- orthorhombic PZO [Amm2], +1.5% uniaxial strain along [001]: HSE06 calculated smallest direct gap 4.045 eV, hole mass (harmonic mean over directions) 0.577 m_e, energy relative to the unstrained cell 1.423 meV/atom, uniaxial stress, positive in tension 2.053 GPa
- hexagonal MgCdZnSe3 [P63mc], at 3 GPa: HSE06 lattice constant a 4.116 Å, lattice constant c 20.29 Å, density 4.897 g/cm³, mean distance to the nearest neighbour 2.495 Å, shortest distance from Mg to its first shell of neighbours 2.518 Å, longest distance from Mg to its first shell of neighbours 2.537 Å
- cubic VRu3 [Pm-3m]: RPA@PBEsol (remark: doubtful: it includes the strain energy of another functional's geometry) formation energy -0.08 eV per atom
- orthorhombic PdCuPSeS [Cmc21]: BEEF-vdW formation energy -0.27 eV per atom
- wolframite-type nickel molybdate, -3% biaxial strain in the (001) plane, other dimensions held: GW (G0W0@r²SCAN) calculated band gap 2.20 eV [measured: unstrained NiMoO4 (P2/c): band gap 1.7 eV (polycrystal, 295 K, optical reflectance edge)]
- trigonal Fe5Si [P-3m1], +0.5% biaxial strain in the (0001) plane: v2-sregTM net magnetic moment 1.62 μB per atom
- tetragonal Ag2Cu5 [I4/mmm]: HSE06 calculated band gap 0.00 eV
- rhombohedral Pt4B [R-3m]: r2SCAN formation energy -0.16 eV per atom
- monoclinic Pt3TeSe3S2 [Cm], -4.5% biaxial strain in the (010) plane, other dimensions held: PBEsol mean distance to the nearest neighbour 2.430 Å, shortest distance from Pt to its first shell of neighbours 2.364 Å, longest distance from Pt to its first shell of neighbours 2.591 Å
- orthorhombic In3As2Sb [Immm], +2% biaxial strain in the (001) plane: HSE06 calculated band gap 0.00 eV
- CaSn2Bi2 [P63/mmc]: PBEsol formation energy -0.19 eV per atom
- trigonal Na2BeGeAs2 [P3m1]: PET-OMAD-S (machine-learned potential) bulk modulus 39 GPa
- tetragonal Cr4Ga [I4/m]: PBEsol formation energy 0.14 eV per atom
- tetragonal Hf2Cu2GaSiAs2 [P-4m2]: r2SCAN formation energy -0.55 eV per atom
- tetragonal GaSnBi [I4mm]: PET-OMAD-S (machine-learned potential) (remark: without LO-TO splitting) highest zone-center phonon frequency 118 cm⁻¹
- tetragonal NiIr7 [I4/mmm]: PBEsol density of states within about 0.2 eV of the Fermi level 1.147 states/eV per atom, shear modulus (Hill average) 205.5 GPa, Young's modulus (Hill average) 518.9 GPa, elastic constant C11 579.3 GPa, elastic constant C12 263.9 GPa, elastic constant C13 254.0 GPa
- CeFe3B2 [P6/mmm]: PET-OMat-S (machine-learned potential) bulk modulus 198 GPa
- normal spinel magnesium aluminate, -1.5% biaxial strain in the (110) plane: r2SCAN volume 9.2 Å³ per atom [measured: unstrained MgAl2O4 (Fd-3m): volume 9.45 Å³/atom (diffraction)]
- trigonal Au3In2 [P-3m1], +0.8% biaxial strain in the (10-10) plane: r2SCAN volume 21.2 Å³ per atom
- InTe [Pm-3m], at 3 GPa: r2SCAN volume 27.1 Å³ per atom [measured: InTe (Fm-3m) at ambient pressure: volume 29.22 Å³/atom (diffraction)]
- orthorhombic ordered In0.25Al0.75P [Fmmm], on the lattice of InAl3As4: r²SCAN-L density of states within about 0.2 eV of the Fermi level 0.497 states/eV per atom
- tetragonal PtCu3 [P4/nmm]: rSCAN density of states within about 0.2 eV of the Fermi level 0.440 states/eV per atom
- In3AuAl2Sb6 [Pmm2]: PET-MAD-S 1.6 (machine-learned potential) formation energy -0.14 eV per atom
- orthorhombic HfV4Mo [Cmmm]: HISS volume 14.9 Å³ per atom